Computed values

formula, space group, system, theory, remark, result, experiment
triclinic BeAg₂SiTe₃S, P1, -, PBEsol, doubtful, CBM effective mass 0.30 m_e, -
hexagonal MnNi₅, P6̄2m, -, HSE12s, doubtful, volume 13.0 Å³/atom, -
tetragonal Ru₄Zn₃Sn, I4/mmm, -, SCAN+rVV10, -, average DOS within approximately ±0.2 eV of the Fermi level 1.300 states/eV per atom, -
KRhF6, R-3, -, LDA, -, average DOS within approximately ±0.2 eV of the Fermi level 0.794 states/eV per atom; degree of spin polarisation around EF -99.61 %; highest spin moment of any atom 0.909 μ_B, -
Ba2SrZr2HfO9, P-3m1, -, LDA, doubtful: it includes the strain energy of another functional's geometry, formation energy per atom -3.69 eV per atom, -
AuAl3In2Se8, P-4, -, evGW0@r2SCAN, -, onset energy of strong light absorption (abs. coeff. 10/μm) 3.241 eV; reflectance at 589 nm 22.75 %; n at 589 nm 2.812; extinction coefficient at 589 nm 0.174; n at 193 nm 2.602; extinction coefficient at 193 nm 1.611, -
Ga7P6Sb, Cm, -, BEEF-vdW, doubtful: it includes the strain energy of another functional's geometry, formation energy per atom -0.35 eV per atom, -
tetragonal RbMg₄PAs₂, P4/mmm, in the CsMg₄PAs₂ lattice, LDA, -, theoretical smallest direct gap 1.374 eV, -
tetragonal SrAl₂ZrO₆, P4/mmm, -, HSEsol, -, theoretical energy band gap 3.05 eV, -
CaCu2Ga, R-3m, -, OFR2, -, volume 18.5 Å³/atom, -
monoclinic W₂Au, C2/m, -, PBEsol, -, formation energy per atom 0.33 eV per atom, -
tetragonal Cs₂HfBr₅I, I4mm, -, rev-vdW-DF2, -, optical transition energy (median) 7.197 eV; reciprocal of the direction-averaged inverse hole effective mass 0.856 m_e, -
orthorhombic InCrFBrCl, Pmm2, NSP calculation, SOGGA, doubtful: it includes the strain energy of another functional's geometry, E − E(FM start) 2007 meV per Cr atom, -
triclinic BeK₂SiTeSe₃, P1, -, PBEsol, -, theoretical smallest direct gap 2.563 eV, -
tetragonal UPd₂Si₂, I4/mmm, -, LDA, -, volume 16.1 Å³/atom, volume = 17.67 Å³/atom (diffraction)
Zr2TiS4Se2, Cm, -, HSE06+D3(BJ), -, theoretical smallest direct gap 1.256 eV, -
tetragonal CaCrRh₂, P4/mmm, at 12 GPa, HSE06, -, average DOS within approximately ±0.2 eV of the Fermi level 0.443 states/eV per atom; degree of spin polarisation around EF 34.26 %; highest spin moment of any atom 2.927 μ_B, -
tetragonal RuPtCoAl₃, P4mm, "under biaxial strain of +3% in the (001) plane, other dimensions fixed", r²SCAN, -, average DOS within approximately ±0.2 eV of the Fermi level 0.298 states/eV per atom; degree of spin polarisation around EF -2.54 %; highest spin moment of any atom 0.783 μ_B, -
cubic Ru₅Rh₃, Im3̄m, -, PBEsol+SOC, -, average DOS within approximately ±0.2 eV of the Fermi level 1.946 states/eV per atom; highest spin moment of any atom 0.619 μ_B; maximum absolute local orbital moment 0.034 μ_B, -
orthorhombic SnBrI, Pnma, "under biaxial strain of +1.5% in the (001) plane, other dimensions fixed", r2SCAN+rVV10, -, CBM effective mass 0.45 m_e, -
BePb3S2Se2, R3m, -, HSE06, -, theoretical smallest direct gap 2.221 eV, -
trigonal Co₃Pt₂, P3̄m1, (0001) plane strained biaxially by -0.75%, PBEsol+DMFT, -, largest paramagnetic-state d-shell local moment at long times 1.209 μ_B; maximum short-time (τ = 0) d-shell moment 1.764 μ_B; quasiparticle mass enhancement factor m*/mb 2.457, -
CdZn4Se4Te, R3m, +2% biaxial strain in the (0001) plane, BEEF-vdW, -, theoretical energy band gap 0.00 eV, -
orthorhombic ordered Sc₀.₂₅Ga₀.₂₅Al₀.₅N, Cmmm, at 6 GPa, PBEsol, -, volume 9.2 Å³/atom, -
cubic Zn₆GeO₈, Fm3̄m, at 6 GPa, LDA, -, average DOS within approximately ±0.4 eV of the Fermi level 0.213 states/eV per atom, -
hexagonal KScO₂, P6₃/mmc, at 10 GPa, DSH, -, theoretical energy band gap 7.20 eV, -
CrCo2Ge, P4/mmm, +1.6% biaxial strain in the (110) plane, WC, -, net magnetic moment μ 1.00 μ_B/atom, -
tetragonal Ni₂CuGa, P4/mmm, -, LDA, -, volume 10.9 Å³/atom, -
tetragonal Cu₈Ge, I4/mmm, (001) plane strained biaxially by +1%, r²SCAN, -, cell length a 7.691 Å; unit-cell edge length c 3.632 Å; volumetric mass density 8.980 g/cm3; average nearest-neighbor distance 2.540 Å; shortest Ge–neighbor distance in the first coordination shell 2.578 Å; longest Ge bond length in the first coordination shell 2.582 Å, -
FePO, P21/c, -, LDA, -, average DOS within approximately ±0.4 eV of the Fermi level 0.845 states/eV per atom; degree of spin polarisation around EF -90.55 %; highest spin moment of any atom 1.029 μ_B, -
monoclinic Sc₄Co₂Sn₅, C2/m, -, PBEsol+DMFT, -, largest paramagnetic-state d-shell local moment at long times 0.216 μ_B; maximum short-time (τ = 0) d-shell moment 1.380 μ_B; quasiparticle mass enhancement factor m*/mb 1.191, -
orthorhombic W₅Co, Cmmm, -, PBEsol+DMFT, -, largest paramagnetic-state d-shell local moment at long times 1.023 μ_B; maximum short-time (τ = 0) d-shell moment 1.658 μ_B; quasiparticle mass enhancement factor m*/mb 2.120, -